We ran r2SCAN+rVV10 on Ag$_2$BeSiS$_4$ (Pc) and found that its shear modulus of elasticity is 24 GPa and its Young modulus is 65 GPa.
When the zirconium tin oxide ZrSnO$_4$ (Cmmm) is calculated with r2SCAN+rVV10, the formation energy from the elements is -2.83 eV atom⁻¹.
When the (001) facet of magnesium indium bromide MgInBr$_3$ (Pnma) is calculated with HSE06, as a correction to r2SCAN, the depth of the HSE06 conduction band minimum below the vacuum level is 3.43 eV and the HSE06 ionisation potential (IP) for the lowest-energy facet is 6.08 eV.
We ran the study of a defect in HSE06 (with r2SCAN+rVV10's lattice and size correction) on an interstitial hydrogen atom (H$_{\mathrm{i}}$) in magnesium mercury cadmium sulfide MgHg$_2$CdS$_4$ (I$\bar{4}$2m) and found that its E$_f$(H_i⁺, E$_F$ = E$_{VBM}$) from HSE06 referenced to H$_2$(g) is -0.13 eV.
When interstitial H in CaMg5P4 (P-3m1) is calculated with r2SCAN, against HSE06's band edges, the donor energy level below the bottom of the conduction band is 0.84 eV, the depth of the defect's deepest level from the nearer band edge is 0.84 eV, the acceptor ionization energy ΔE$_A$ from the valence band edge is 1.13 eV and the E$_f$(H_i⁺, E$_F$ = E$_{VBM}$) is 0.64 eV.
We ran r2SCAN meta-GGA on Ge$_3$Te$_4$ (R$\bar{3}$m) and found that its shear modulus of elasticity is 4 GPa and its Young modulus is 12 GPa.
We ran HSE06+D3 on SrSiTeO$_6$ (P312) and found that its calculated minimum direct band gap is 5.93 eV, its calculated SOC-corrected band gap is 5.73 eV, its mass density is 5.02 g/cm^3 and its energy above the convex hull of competing phases is -18 meV/atom.
We ran r2SCAN meta-GGA on the calcium niobium nitride CaNb$_2$N$_4$ (Pnma) and found that its formation energy from the elements is -1.26 eV atom⁻¹.
We ran r2SCAN+rVV10 on CsCuPdSe5 (P21/m) and found that its calculated band gap is 1.09 eV.
When Ag$_2$PbHgSe$_2$S$_2$(001) surface (C2) is calculated with r2SCAN+rVV10 (remark: perhaps lowered by a distortion), the E$_{surf}$ is 0.40 J/m^2.
We ran the study of doping limits (r2SCAN+rVV10, against HSE06's band edges) on skutterudite Sn$_3$Ir$_2$Se$_3$ and found that its E$_{CBM}$ − E$_{pin}$ for n-type doping is 0.45 eV and its E$_F$ − E$_V$ at the p-type doping limit is -0.79 eV.
When the zirconium oxide Zr$_6$O (P$\bar{3}$1m) is calculated with DFT (PBEsol), the K$_0$ is 119 GPa.
We ran r2SCAN+rVV10 on spinel Y$_2$MgSe$_4$(100) surface and found that its E$_{surf}$ is 0.66 J/m^2.
Experimentally, AlMo4S8 (F-43m) has a volume of 17.65 Å³/atom (diffraction). When AlMo4S8 (F-43m) is calculated with r2SCAN meta-GGA, the cell volume per atom is 18.0 Å³ per atom.
We ran RPBE on V$_5$Ge$_3$B(10$\bar{1}$0) surface (P6$_3$/mcm) and found that its RPBE molecular adsorption energy of H$_2$ is -0.21 eV.
Experimentally, ScP (Fm-3m) has a cohesive energy of 1062 kJ/mol (heats of formation). Experimentally, ScP (NaCl type, Fm-3m) has a density of 3.365 g/cm³ (powder, x-ray density). When scandium phosphide (P6$_3$/mmc) is calculated with r2SCAN meta-GGA, the mass density is 3.29 g/cm^3, the energy above the convex hull of competing phases is 57 meV/atom, the cohesive energy E$_c$ is 5.34 eV atom⁻¹ and the density of states at the Fermi level is 0.11 per eV per atom.
We ran r2SCAN meta-GGA on the Ti-Ir compound TiIr$_{31}$ (Pm$\bar{3}$m) (spin-paired calculation) and found that its formation energy from the elements is -0.08 eV atom⁻¹.
We ran r2SCAN+D4 on the (0001) surface of PtS2 (R-3m) and found that its valence band maximum below the vacuum level is 6.21 eV.
In experiments on SrRu2O6 (P-31m), the ordered moment is 1.34 μB (for Ru, 40 K, neutron powder diffraction). We ran r2SCAN meta-GGA on the strontium ruthenium oxide SrRu$_2$O$_6$ (P$\bar{3}$1m) and found that its maximum local magnetic moment is 1.41 μ_B, its magnetization is 0.00 T and its lowest energy among non-FM spin configurations, referenced to FM is -207 meV per magnetic atom.
When Sr6SnO8 (Fm-3m) is calculated with DD-r2SCANH with spin-orbit coupling, the calculated band gap is 5.36 eV.
When CaPtAl2 (Cmcm) is calculated with r2SCAN meta-GGA, the shear modulus of elasticity is 46 GPa and the Young modulus is 112 GPa.
We ran r2SCAN+U+rVV10 on NiMn3O8 (R-3m) and found that its formation energy from the elements is -1.48 eV atom⁻¹.
When Hf$_4$CN$_2$(20$\bar{1}$) surface (C2/m) is calculated with r2SCAN meta-GGA, the E$_{vac}$ − E$_F$ is 3.69 eV.
Experiment gives PbS (Fm-3m) a smallest direct gap of 0.41 eV (rocksalt, 300 K, direct) and a band gap of 0.41 eV (bulk). We ran HSE06 hybrid DFT on galena (lead(II) sulfide) (Fm$\bar{3}$m) and found that its calculated minimum direct band gap is 0.87 eV and its calculated SOC-corrected band gap is 0.37 eV.